Relaxed structures from a DFT study of Mn on B's site in BN (F-43m)

They can include metastable forms and reference structures, such as a clean host or a free molecule. Learned potentials proposed many of the starting structures, and made any amorphous part.

A periodic cell (B63MnN64, net moment 4 μB), relaxed in DD-RSH-CAM with forces of up to 0.32 eV/Å left:
128
Lattice="-7.2194 0 7.2194 0 7.2194 7.2194 -7.2194 7.2194 0" pbc="T T T"
B -3.61 3.609 0
N -2.707 2.707 2.705
N -4.512 4.512 2.705
N -6.324 6.323 2.69
N -8.115 8.114 2.69
B -5.415 1.803 3.619
B -1.802 1.801 3.602
B -3.61 3.609 3.61
B -5.418 5.417 3.602
B -1.804 5.415 3.619
B -7.219 7.219 3.602
B -3.61 7.221 3.611
B -7.216 10.828 3.611
N -4.511 2.708 4.513
N -6.318 4.518 4.506
N -2.708 4.511 4.513
N -8.122 6.316 4.506
N -4.519 6.318 4.506
N -9.92 8.12 4.506
N -6.317 8.121 4.506
N -8.12 9.92 4.506
B -7.245 1.849 5.398
B -9.031 3.621 5.414
B -5.416 3.617 5.411
B -10.817 5.407 5.414
B -7.22 5.417 5.413
B -3.617 5.415 5.41
B -12.589 7.194 5.398
B -9.021 7.218 5.413
B -5.418 7.219 5.412
B -1.849 7.244 5.398
B -10.821 9.022 5.411
B -7.219 9.02 5.413
B -3.622 9.03 5.414
B -9.023 10.821 5.411
B -5.408 10.816 5.414
B -7.194 12.589 5.398
N -6.316 2.721 6.316
N -8.123 4.517 6.315
N -4.515 4.514 6.311
N -9.921 6.315 6.315
N -6.318 6.318 6.314
N -2.722 6.316 6.316
N -11.717 8.122 6.316
N -8.12 8.12 6.314
N -4.517 8.122 6.315
N -9.924 9.923 6.311
N -6.316 9.921 6.315
N -8.122 11.716 6.316
B -7.219 3.619 7.221
B -3.61 3.609 7.218
B -9.022 5.416 7.223
B -5.416 5.416 7.218
B -10.82 7.219 7.221
B -7.219 7.219 7.221
B -3.619 7.219 7.221
B -9.022 9.022 7.218
B -5.417 9.022 7.223
B -12.586 9.072 7.234
B -7.219 10.819 7.221
B -9.072 12.585 7.234
N -8.124 2.721 8.119
N -9.924 4.514 8.124
N -6.316 4.517 8.123
N -11.717 6.314 8.12
N -8.12 6.318 8.123
N -4.517 6.315 8.123
N -9.921 8.122 8.123
N -6.319 8.12 8.123
N -2.721 8.124 8.12
N -8.123 9.921 8.123
N -4.514 9.924 8.124
N -11.7 9.957 8.119
N -9.957 11.7 8.119
N -6.314 11.717 8.12
N -13.376 8.281 8.228
N -8.282 13.376 8.228
B -9.024 3.616 9.029
B -5.409 3.619 9.027
B -10.822 5.414 9.029
B -7.219 5.417 9.029
B -3.62 5.408 9.027
B -12.594 7.242 9.042
B -9.021 7.219 9.029
B -5.417 7.218 9.029
B -10.819 9.03 9.027
B -7.219 9.021 9.029
B -3.616 9.023 9.029
B -14.414 9.063 9.042
B -9.03 10.818 9.027
B -5.415 10.822 9.029
B -7.243 12.594 9.042
B -9.063 14.415 9.042
N -8.121 4.517 9.931
N -9.921 6.317 9.93
N -6.318 6.317 9.931
N -11.708 8.124 9.944
N -8.121 8.121 9.931
N -4.517 8.121 9.93
N -13.533 9.949 9.944
N -9.925 9.925 9.928
N -6.317 9.921 9.931
N -11.732 11.732 9.928
N -8.125 11.708 9.944
N -9.95 13.533 9.944
B -7.219 7.219 10.841
B -12.63 9.028 10.834
B -9.028 9.027 10.825
B -10.829 10.829 10.829
B -7.222 10.829 10.83
B -12.63 12.629 10.825
B -9.028 12.629 10.834
B -10.829 14.436 10.83
N -8.116 6.322 11.746
N -9.949 8.125 11.713
N -6.323 8.115 11.746
N -11.731 9.926 11.73
N -8.125 9.949 11.713
N -13.533 11.708 11.713
N -9.926 11.731 11.73
N -11.709 13.532 11.713
N -8.287 8.286 13.43
N -13.372 13.371 13.43
N -9.958 9.958 13.538
N -11.699 11.699 13.538
Mn -7.219 7.219 14.422
B -9.075 9.074 14.426
B -12.583 12.583 14.426

A periodic cell (B63MnN64, net moment 4 μB), relaxed in DD-RSH-CAM with forces of up to 0.12 eV/Å left:
128
Lattice="-7.2194 0 7.2194 0 7.2194 7.2194 -7.2194 7.2194 0" pbc="T T T"
B -3.609 1.807 1.806
B -5.412 3.605 1.806
B -1.808 3.612 1.806
B -3.61 5.412 1.806
B -7.228 5.374 1.853
B -9.054 7.208 1.851
B -5.384 7.23 1.851
B -7.21 9.064 1.853
N -2.707 2.707 2.709
N -4.512 4.511 2.708
N -6.314 6.314 2.723
N -8.124 8.124 2.724
B -3.61 3.609 3.612
B -9.027 5.41 3.62
B -5.41 5.41 3.621
B -1.806 5.414 3.608
B -7.219 7.218 3.622
B -9.028 9.027 3.621
B -5.411 9.028 3.62
N -4.513 2.706 4.513
N -6.316 4.51 4.516
N -2.706 4.511 4.513
N -8.123 6.315 4.516
N -4.509 6.317 4.516
N -9.93 8.121 4.516
N -6.315 8.123 4.516
N -8.122 9.927 4.516
B -3.613 1.804 5.417
B -5.413 3.61 5.417
B -7.219 5.414 5.419
B -3.606 5.414 5.417
B -9.026 7.219 5.419
B -5.412 7.219 5.419
B -7.22 9.023 5.419
B -9.024 10.828 5.417
B -5.409 10.819 5.409
N -6.322 2.709 6.317
N -8.123 4.513 6.315
N -4.51 4.513 6.318
N -9.928 6.316 6.316
N -6.316 6.317 6.318
N -2.7 6.323 6.32
N -11.739 8.114 6.319
N -8.123 8.12 6.319
N -4.511 8.122 6.316
N -9.929 9.925 6.318
N -6.316 9.924 6.315
N -8.116 11.728 6.318
B -7.221 3.613 7.221
B -9.026 5.414 7.221
B -5.413 5.415 7.221
B -10.833 7.217 7.221
B -7.219 7.218 7.221
B -3.606 7.221 7.221
B -9.026 9.023 7.221
B -5.413 9.024 7.221
B -12.614 9.052 7.238
B -10.829 10.829 7.223
B -7.217 10.825 7.222
B -9.043 12.605 7.237
N -8.123 2.713 8.12
N -9.928 4.513 8.121
N -6.317 4.514 8.121
N -11.734 6.317 8.118
N -8.123 6.317 8.12
N -4.51 6.317 8.121
N -9.928 8.12 8.12
N -6.316 8.121 8.12
N -2.705 8.12 8.118
N -11.718 9.942 8.125
N -8.122 9.924 8.121
N -4.51 9.925 8.12
N -9.94 11.716 8.125
N -6.316 11.725 8.12
N -13.432 8.245 8.282
N -8.226 13.411 8.283
B -5.415 3.618 9.03
B -7.221 5.415 9.024
B -3.616 5.413 9.03
B -9.025 7.218 9.024
B -5.413 7.22 9.024
B -10.823 9.024 9.029
B -7.218 9.023 9.024
B -9.024 10.819 9.03
N -8.124 4.513 9.923
N -9.928 6.316 9.923
N -6.316 6.316 9.921
N -11.712 8.12 9.947
N -8.122 8.122 9.921
N -4.51 8.122 9.923
N -13.539 9.949 9.95
N -9.928 9.926 9.921
N -6.315 9.925 9.924
N -11.73 11.73 9.922
N -8.12 11.708 9.949
N -9.945 13.537 9.946
B -5.41 5.408 10.818
B -10.829 7.221 10.83
B -7.219 7.219 10.823
B -9.028 9.03 10.818
B -5.413 9.023 10.826
B -14.436 10.828 10.828
B -10.829 10.829 10.828
B -7.222 10.829 10.828
B -10.828 14.435 10.829
N -8.12 6.318 11.72
N -9.952 8.125 11.701
N -6.319 8.12 11.72
N -11.731 9.925 11.728
N -8.123 9.956 11.698
N -13.535 11.701 11.698
N -9.927 11.732 11.728
N -11.706 13.533 11.701
B -9.053 7.25 12.592
B -10.835 9.029 12.629
B -7.249 9.062 12.59
B -9.03 10.838 12.628
B -14.409 12.595 12.59
B -10.822 12.628 12.63
B -12.605 14.406 12.591
N -8.267 8.285 13.374
N -13.392 13.372 13.375
N -9.952 9.953 13.533
N -11.706 11.704 13.533
Mn -7.219 7.219 14.435
B -9.054 9.062 14.407
B -10.829 10.828 14.433
B -12.603 12.595 14.406

A periodic cell (B63MnN64, charge +1, net moment 3 μB), relaxed in HSE06:
128
Lattice="-7.2194 0 7.2194 0 7.2194 7.2194 -7.2194 7.2194 0" pbc="T T T"
B -1.864 1.864 -0.001
B -3.61 3.609 0.004
B -1.843 0.01 1.835
B -3.619 1.808 1.814
B -0.01 1.843 1.836
B -5.41 3.599 1.814
B -1.809 3.619 1.814
B -7.209 5.375 1.836
B -3.6 5.41 1.814
B -5.377 7.208 1.835
N -2.709 2.709 2.71
N -4.51 4.509 2.71
N -6.315 6.314 2.705
N -8.123 8.123 2.705
B -3.607 0.002 3.609
B -5.413 1.805 3.615
B -1.809 1.809 3.615
B -7.217 3.612 3.609
B -3.61 3.609 3.614
B -0.002 3.607 3.609
B -9.023 5.415 3.615
B -5.41 5.41 3.615
B -1.806 5.413 3.615
B -7.219 7.219 3.614
B -3.612 7.216 3.609
B -5.415 9.023 3.615
N -4.513 2.706 4.515
N -6.316 4.513 4.511
N -2.707 4.512 4.515
N -8.121 6.317 4.509
N -4.513 6.316 4.511
N -9.925 8.122 4.511
N -6.318 8.12 4.509
N -8.123 9.925 4.511
B -7.234 1.854 5.384
B -9.031 3.623 5.414
B -5.412 3.616 5.412
B -10.815 5.407 5.414
B -7.218 5.416 5.416
B -3.616 5.412 5.412
B -12.585 7.204 5.385
B -9.022 7.219 5.416
B -5.417 7.218 5.416
B -1.853 7.233 5.385
B -10.822 9.026 5.412
B -7.22 9.021 5.416
B -3.623 9.031 5.414
B -9.026 10.821 5.412
B -5.407 10.815 5.414
B -7.204 12.583 5.384
N -6.32 2.714 6.316
N -8.123 4.515 6.316
N -4.513 4.513 6.315
N -9.924 6.315 6.316
N -6.318 6.317 6.316
N -2.713 6.319 6.317
N -11.725 8.118 6.316
N -8.121 8.12 6.316
N -4.515 8.122 6.316
N -9.925 9.924 6.315
N -6.316 9.923 6.316
N -8.119 11.724 6.316
B -5.378 1.841 7.209
B -7.223 3.621 7.223
B -3.61 3.609 7.212
B -9.023 5.415 7.224
B -5.417 5.417 7.22
B -1.841 5.377 7.209
B -10.818 7.215 7.223
B -7.219 7.219 7.222
B -3.62 7.223 7.223
B -9.021 9.021 7.22
B -5.416 9.022 7.225
B -7.215 10.817 7.223
B -5.356 12.574 7.218
N -8.128 2.719 8.123
N -9.925 4.513 8.127
N -6.318 4.515 8.122
N -11.72 6.309 8.123
N -8.121 6.317 8.123
N -4.515 6.318 8.122
N -9.924 8.12 8.122
N -6.317 8.12 8.123
N -2.719 8.128 8.123
N -11.718 9.939 8.121
N -8.12 9.923 8.122
N -4.513 9.925 8.127
N -9.939 11.718 8.121
N -6.31 11.719 8.123
N -13.441 8.217 8.215
N -8.217 13.44 8.215
B -5.415 3.618 9.025
B -7.221 5.417 9.028
B -3.619 5.414 9.025
B -9.021 7.217 9.028
B -5.418 7.221 9.028
B -10.82 9.023 9.025
B -7.217 9.02 9.028
B -9.023 10.819 9.025
N -8.123 4.515 9.932
N -9.923 6.316 9.932
N -6.317 6.317 9.93
N -11.72 8.121 9.934
N -8.121 8.121 9.93
N -4.516 8.122 9.931
N -13.537 9.938 9.935
N -9.927 9.927 9.922
N -6.316 9.922 9.932
N -11.731 11.73 9.922
N -8.121 11.719 9.934
N -9.938 13.536 9.934
B -5.41 5.41 10.82
B -7.219 7.219 10.832
B -9.028 9.028 10.82
B -10.829 10.829 10.827
N -8.116 6.322 11.744
N -9.948 8.127 11.712
N -6.322 8.116 11.744
N -11.734 9.924 11.725
N -8.127 9.948 11.711
N -13.531 11.709 11.711
N -9.924 11.733 11.725
N -11.71 13.53 11.712
N -8.28 8.281 13.441
N -13.378 13.376 13.441
N -9.957 9.956 13.536
N -11.701 11.7 13.536
Mn -7.219 7.219 14.377

A periodic cell (B63MnN64, charge +1, net moment 1 μB), relaxed in DD-RSH-CAM with forces of up to 0.20 eV/Å left:
128
Lattice="-7.2194 0 7.2194 0 7.2194 7.2194 -7.2194 7.2194 0" pbc="T T T"
B -3.61 3.609 0.003
Mn -7.219 7.219 0.017
B -3.62 1.81 1.811
B -0.001 1.841 1.841
B -5.412 3.606 1.81
B -1.807 3.613 1.81
B -7.218 5.377 1.841
B -3.599 5.408 1.811
N -2.708 2.707 2.706
N -4.511 4.511 2.706
N -6.317 6.318 2.705
N -8.122 8.12 2.705
B -3.611 0.003 3.611
B -5.413 1.809 3.607
B -1.807 1.81 3.614
B -7.217 3.609 3.611
B -3.609 3.609 3.61
B -0.002 3.61 3.611
B -9.027 5.412 3.619
B -5.412 5.409 3.614
B -1.806 5.409 3.606
B -7.219 7.219 3.616
B -3.609 7.215 3.611
B -5.412 9.025 3.619
N -4.511 2.707 4.51
N -6.317 4.512 4.511
N -2.708 4.511 4.51
N -8.122 6.316 4.51
N -4.515 6.314 4.509
N -9.924 8.123 4.509
N -6.316 8.121 4.51
N -8.121 9.926 4.511
B -3.599 1.81 5.41
B -9.027 3.616 5.414
B -5.413 3.613 5.41
B -1.807 3.605 5.41
B -10.819 5.412 5.414
B -7.219 5.415 5.417
B -3.62 5.409 5.41
B 0.001 5.381 5.381
B -12.592 7.219 5.377
B -9.022 7.221 5.416
B -5.417 7.217 5.416
B -1.847 7.219 5.377
B -7.219 9.022 5.417
B -3.619 9.026 5.414
B -5.412 10.822 5.414
N -6.317 2.706 6.317
N -8.122 4.511 6.316
N -4.515 4.509 6.313
N -9.924 6.316 6.315
N -6.318 6.316 6.315
N -2.717 6.313 6.312
N -11.722 8.124 6.312
N -8.121 8.122 6.315
N -4.514 8.121 6.315
N -9.924 9.928 6.314
N -6.316 9.927 6.316
N -8.122 11.732 6.317
B -7.219 3.615 7.22
B -3.61 3.609 7.216
B -12.589 5.375 7.217
B -9.021 5.415 7.222
B -5.417 5.415 7.218
B -1.85 5.376 7.216
B -10.819 7.219 7.22
B -7.219 7.219 7.22
B -3.62 7.219 7.22
B -9.022 9.023 7.218
B -5.417 9.022 7.222
B -12.589 9.062 7.216
B -1.85 9.062 7.217
B -7.22 10.823 7.22
N -8.122 2.706 8.119
N -9.923 4.509 8.122
N -6.316 4.511 8.121
N -11.721 6.313 8.123
N -8.121 6.316 8.121
N -4.514 6.316 8.121
N -9.924 8.122 8.121
N -6.318 8.121 8.121
N -2.717 8.125 8.123
N -11.713 9.942 8.122
N -8.122 9.927 8.12
N -4.515 9.928 8.122
N -9.945 11.715 8.122
N -6.317 11.731 8.118
N -13.42 8.215 8.215
N -8.237 13.441 8.215
B -5.412 3.617 9.027
B -7.219 5.415 9.024
B -3.621 5.412 9.028
B -9.022 7.217 9.024
B -5.417 7.221 9.024
B -10.818 9.026 9.028
B -7.22 9.022 9.024
B -9.027 10.82 9.027
B -12.586 7.217 9.065
B -1.853 7.22 9.065
N -8.121 4.511 9.925
N -9.923 6.314 9.927
N -6.316 6.316 9.926
N -11.713 8.121 9.942
N -8.122 8.121 9.926
N -4.515 8.123 9.928
N -13.536 9.939 9.938
N -9.925 9.926 9.926
N -6.318 9.926 9.925
N -11.733 11.731 9.926
N -8.122 11.718 9.938
N -9.945 13.535 9.942
B -5.412 5.413 10.823
B -7.219 7.219 10.824
B -9.027 9.025 10.823
B -10.829 10.828 10.83
N -8.122 6.317 11.73
N -9.943 8.121 11.715
N -6.316 8.12 11.73
N -11.732 9.926 11.731
N -8.122 9.938 11.719
N -13.536 11.719 11.719
N -9.925 11.73 11.731
N -11.715 13.535 11.715
B -7.22 9.056 12.601
N -8.23 8.21 13.445
N -13.428 13.447 13.444
N -9.944 9.942 13.536
N -11.714 11.715 13.536

A periodic cell (B63MnN64, charge +1, net moment 3 μB), relaxed in DD-RSH-CAM with forces of up to 0.22 eV/Å left:
128
Lattice="-7.2194 0 7.2194 0 7.2194 7.2194 -7.2194 7.2194 0" pbc="T T T"
B -3.61 3.609 0.004
B -1.846 0.01 1.837
B -3.62 1.808 1.815
B -0.012 1.847 1.838
B -5.41 3.598 1.816
B -1.81 3.62 1.816
B -7.207 5.371 1.838
B -3.599 5.41 1.815
B -5.373 7.208 1.837
N -2.71 2.71 2.71
N -4.509 4.509 2.71
N -6.315 6.314 2.706
N -8.123 8.124 2.706
B -3.607 0.003 3.609
B -5.415 1.804 3.618
B -1.811 1.811 3.615
B -7.216 3.612 3.609
B -3.61 3.609 3.615
B -0.003 3.607 3.609
B -9.023 5.414 3.616
B -5.408 5.408 3.615
B -1.804 5.414 3.618
B -7.219 7.219 3.614
B -3.612 7.215 3.609
B -5.416 9.024 3.616
N -4.512 2.706 4.515
N -6.317 4.514 4.512
N -2.707 4.512 4.515
N -8.121 6.318 4.509
N -4.515 6.316 4.512
N -9.924 8.122 4.512
N -6.318 8.12 4.509
N -8.122 9.923 4.512
B -7.237 1.856 5.384
B -9.031 3.623 5.413
B -5.411 3.616 5.411
B -1.808 3.602 5.411
B -10.815 5.406 5.413
B -7.22 5.417 5.417
B -3.616 5.412 5.412
B -12.584 7.2 5.385
B -9.021 7.219 5.417
B -5.417 7.218 5.417
B -1.854 7.237 5.385
B -10.822 9.026 5.412
B -7.219 9.021 5.417
B -3.623 9.032 5.413
B -5.407 10.815 5.413
B -7.201 12.582 5.384
N -6.319 2.715 6.317
N -8.124 4.515 6.316
N -4.514 4.513 6.315
N -9.923 6.314 6.315
N -6.318 6.317 6.316
N -2.715 6.319 6.318
N -11.724 8.119 6.318
N -8.12 8.12 6.316
N -4.515 8.123 6.316
N -9.924 9.924 6.316
N -6.315 9.923 6.316
N -8.119 11.723 6.317
B -5.376 1.843 7.208
B -7.224 3.621 7.223
B -3.61 3.609 7.212
B -9.022 5.416 7.225
B -5.418 5.418 7.22
B -1.843 5.375 7.208
B -10.816 7.214 7.223
B -7.219 7.219 7.222
B -3.622 7.223 7.223
B -9.02 9.02 7.22
B -5.416 9.022 7.225
B -7.215 10.817 7.223
N -8.129 2.72 8.123
N -9.925 4.513 8.127
N -6.318 4.515 8.121
N -11.718 6.309 8.122
N -8.121 6.317 8.123
N -4.515 6.317 8.121
N -9.923 8.12 8.121
N -6.318 8.12 8.123
N -2.72 8.129 8.122
N -11.718 9.94 8.122
N -8.121 9.923 8.121
N -4.514 9.924 8.127
N -9.94 11.717 8.122
N -6.309 11.717 8.123
N -13.435 8.223 8.223
N -8.223 13.434 8.223
B -5.416 3.62 9.025
B -7.22 5.418 9.027
B -3.62 5.415 9.024
B -9.02 7.217 9.027
B -5.418 7.22 9.027
B -10.819 9.023 9.024
B -7.218 9.02 9.027
B -9.023 10.818 9.025
N -8.121 4.518 9.932
N -9.92 6.316 9.932
N -6.316 6.316 9.93
N -11.719 8.121 9.935
N -8.122 8.121 9.93
N -4.518 8.121 9.932
N -13.538 9.938 9.934
N -9.928 9.927 9.921
N -6.317 9.92 9.932
N -11.729 11.73 9.921
N -8.12 11.719 9.934
N -9.938 13.536 9.935
B -5.41 5.408 10.819
B -7.219 7.219 10.83
B -9.029 9.029 10.819
B -10.829 10.828 10.827
N -8.113 6.324 11.746
N -9.95 8.128 11.709
N -6.325 8.114 11.746
N -11.734 9.923 11.724
N -8.127 9.95 11.709
N -13.531 11.707 11.709
N -9.924 11.734 11.724
N -11.707 13.529 11.709
N -8.287 8.288 13.437
N -13.371 13.369 13.436
N -9.959 9.959 13.535
N -11.699 11.698 13.535
Mn -7.219 7.219 14.379
B -9.085 9.085 14.433
B -12.573 12.572 14.433
